DFT results

With r²SCAN, we obtain for vacancy-ordered double perovskite cesium hexachlorostannate a cell volume per atom of 32.0 Å3/atom. In the lab, it shows a volume of 30.78 Å³/atom (diffraction).